DFT results

formula, space group, theory, result, experiment
V2TaNbO8, Pmm2, PBEsol, calculated density 3.944 g/cm^3; avg. NN distance r_NN 1.859 Å; lattice parameter along the a axis 3.889 Å; unit-cell edge length b 6.138 Å; unit cell dimension c 8.885 Å; mean Nb–neighbor distance (5 nearest neighbors) 1.965 Å, -
Cu2AgTeS3Cl, Cm, PBE, calculated density 4.628 g/cm^3; avg. NN distance r_NN 2.363 Å; lattice parameter along the a axis 8.192 Å; unit-cell edge length b 7.764 Å; unit cell dimension c 5.657 Å; cell angle beta (conventional cell) 99.76 degrees, -
ordered Na2Se2.5S0.5, Cm, r2SCAN, calculated density 3.545 g/cm^3; avg. NN distance r_NN 2.587 Å; lattice parameter along the a axis 9.472 Å; unit-cell edge length b 7.307 Å; unit cell dimension c 7.024 Å; cell angle beta (conventional cell) 90.61 degrees, -
Sn4Sr3BaO12, Im-3m, PBEsol, calculated density 6.515 g/cm^3; avg. NN distance r_NN 2.207 Å; lattice parameter along the a axis 8.163 Å; mean Ba–neighbor distance (12 nearest neighbors) 2.915 Å; mean Sr–neighbor distance (12 nearest neighbors) 2.876 Å, -
BiSb3STe5, Cm, PBE+D3(BJ), calculated density 6.780 g/cm^3; avg. NN distance r_NN 2.989 Å; mean S–neighbor distance (6 nearest neighbors) 2.912 Å, -
ordered Sn0.75Si0.25O2, C2, PBE, calculated density 3.978 g/cm^3; avg. NN distance r_NN 1.834 Å; lattice parameter along the a axis 7.247 Å; unit-cell edge length b 7.245 Å; unit cell dimension c 8.145 Å; cell angle beta (conventional cell) 90.51 degrees, -
In2AlGa2As5, P1, PBEsol, calculated density 5.165 g/cm^3; avg. NN distance r_NN 2.490 Å; lattice parameter along the a axis 5.836 Å; unit-cell edge length b 7.125 Å; unit cell dimension c 7.152 Å; mean Ga–neighbor distance (4 nearest neighbors) 2.461 Å, -
ZrGeO4, F222, PBEsol, calculated density 5.062 g/cm^3; avg. NN distance r_NN 1.931 Å; mean Zr–neighbor distance (6 nearest neighbors) 2.075 Å, -
InGa4AlN6, P3, r2SCAN, calculated density 5.892 g/cm^3; avg. NN distance r_NN 1.938 Å; lattice parameter along the a axis 5.601 Å; unit cell dimension c 5.236 Å; mean Ga–neighbor distance (4 nearest neighbors) 1.961 Å; mean In–neighbor distance (4 nearest neighbors) 2.149 Å, -
HfSnGe4Si2O16, Cm, r2SCAN, calculated density 6.450 g/cm^3; avg. NN distance r_NN 1.862 Å; lattice parameter along the a axis 8.889 Å; unit-cell edge length b 5.819 Å; unit cell dimension c 9.963 Å; cell angle beta (conventional cell) 116.0 degrees, -
molybdomenite (PbSeO3), -, PBEsol, calculated density 7.104 g/cm^3; avg. NN distance r_NN 1.877 Å; lattice parameter along the a axis 4.487 Å; unit-cell edge length b 5.539 Å; unit cell dimension c 6.560 Å; cell angle beta (conventional cell) 106.6 degrees, "density = 7 g/cm³ (monoclinic, 298 K), a = 4.544, b = 5.514, c = 6.634 Å (single crystal, single-crystal X-ray diffraction, on the paper's own axes)"
Nb3Ta3C4P2, R32, PBE, calculated density 8.414 g/cm^3; avg. NN distance r_NN 2.207 Å; lattice parameter along the a axis 6.787 Å; unit cell dimension c 13.83 Å; mean C–neighbor distance (5 nearest neighbors) 2.244 Å; mean P–neighbor distance (5 nearest neighbors) 2.358 Å, -